DFT results

Crystal; Symmetry; Theory; Remark; Highest-frequency Γ mode without LO–TO splitting [cm-1]; observed
Li3NiCoMnO6; C2; BEEF-vdW; without LO-TO splitting; 561; -
stibnite-type bismuth(III) sulfide; -; r²SCAN; without LO-TO splitting; 305; -
rhombohedral tetracesium lead hexabromide; -; r2SCAN+D4; without LO-TO splitting; 123; Cs4PbBr6 (R-3c): highest zone-centre phonon = 126 cm⁻¹ (film, Raman spectroscopy)
chalcopyrite copper gallium sulfide; -; vdW-DF-cx; without LO-TO splitting; 354; highest zone-centre phonon = 372 cm⁻¹ (chalcopyrite, Raman spectroscopy)
zirconium trisulfide; P2_1/m; vdW-DF2; without LO-TO splitting; 480; highest zone-centre phonon = 529 cm⁻¹ (298 K, Ag mode, Raman)
zircon-type LuVO4; I41/amd; AM05; without LO-TO splitting; 902; highest zone-centre phonon = 901 cm⁻¹ (Raman)
Ti2InC MAX phase; -; BLYP; without LO-TO splitting; 583; -
chalcopyrite copper iron sulfide; -; PBE+D3; "D3 may have made this false; without LO-TO splitting"; 385; -
rutile-type ruthenium(IV) oxide; -; r2SCAN+rVV10; without LO-TO splitting; 720; highest zone-centre phonon = 716 cm⁻¹ (rutile, single crystal, B2g, highest of Raman-active modes only, Raman scattering)
manganese bismuth telluride; R-3m; revPBE; "it relaxed far from the starting structure; without LO-TO splitting"; 144; -
xenotime erbium phosphate; -; BEEF-vdW; without LO-TO splitting; 1014; highest zone-centre phonon = 1060 cm⁻¹ (single crystal, 295 K, polarised Raman scattering)
chalcopyrite AgGaS2; I-42d; r2SCAN+D3; without LO-TO splitting; 368; highest zone-centre phonon = 368 cm⁻¹ (a transverse E mode)
normal spinel magnesium aluminate; -; r2SCAN+rVV10; without LO-TO splitting; 773; highest zone-centre phonon = 768 cm⁻¹ (cubic spinel, single crystal, confocal Raman)
brucite magnesium hydroxide; -; revPBE; without LO-TO splitting; 3793; highest zone-centre phonon = 3698 cm⁻¹ (brucite, A2u O-H stretching mode, IR-active)
pretulite (scandium phosphate); -; r2SCAN+D3; without LO-TO splitting; 1089; -
SiP2O7; Pa-3; vdW-DF3-opt2; without LO-TO splitting; 1316; highest zone-centre phonon = 1234 cm⁻¹ (cubic, polycrystal, Ag mode, Raman spectroscopy)
scheelite-type barium molybdate; -; AM05; without LO-TO splitting; 891; highest zone-centre phonon = 892 cm⁻¹ (spontaneous Raman)
wakefieldite (yttrium orthovanadate); -; PBEsol, harmonic, on the crystal relaxed again in that; without LO-TO splitting; 900; highest zone-centre phonon = 892 cm⁻¹ (Raman scattering)
Mg3Al2Si3O12; Ia-3d; PET-MAD, harmonic, on a structure that the potential relaxed and DFT didn't; without LO-TO splitting; 1040; -
Li2ZrF6; P-31m; r2SCANh; without LO-TO splitting; 585; -
cubic spinel cadmium chromite; -; GGA-PBEsol; without LO-TO splitting; 663; highest zone-centre phonon = 647 cm⁻¹ (cubic spinel, single crystal, 290 K, Raman scattering)
zinc-blende AlAs; F-43m; revPBE; without LO-TO splitting; 341; highest zone-centre phonon = 363 cm⁻¹ (zinc blende, Raman)
Ta4AlC3; P6_3/mmc; r2SCAN+rVV10; without LO-TO splitting; 721; highest zone-centre phonon = 685 cm⁻¹ (α, highest Raman-active mode, E1g, Raman spectroscopy)
C12A7; I-4; LAK; without LO-TO splitting; 938; -
diamond-cubic Ge; Fd-3m; BEEF-vdW; without LO-TO splitting; 270; highest zone-centre phonon = 300.6 cm⁻¹ (diamond, Raman)
ZnAl2O4 spinel; Fd-3m; PET-OMat, harmonic, on a structure that the potential relaxed and DFT didn't; without LO-TO splitting; 738; highest zone-centre phonon = 758 cm⁻¹ (single crystal, Raman)
orthoferrite YFeO3; -; RPBE; without LO-TO splitting; 533; -
bismuth telluroiodide; P3m1; r2SCAN+D4; without LO-TO splitting; 152; highest zone-centre phonon = 150 cm⁻¹ (trigonal layered ambient-pressure phase, single crystal, polarised Raman spectroscopy)
chalcostibite copper antimony disulfide; Pnma; PET-OMAD, harmonic, on a structure that the potential relaxed and DFT didn't; without LO-TO splitting; 341; CuSbS2 (chalcostibite, Pnma): highest zone-centre phonon = 335 cm⁻¹ (film, Raman)
lithium metagermanate; Cmc2_1; rev-vdW-DF2; without LO-TO splitting; 779; -
copper cobalt tin sulfide; I-42m; revPBE; without LO-TO splitting; 306; -
terbium manganite; Pnma; r2SCAN+U, harmonic; without LO-TO splitting; 625; highest zone-centre phonon = 644.4 cm⁻¹ (orthorhombic perovskite, single crystal, 300 K, far-infrared reflectivity)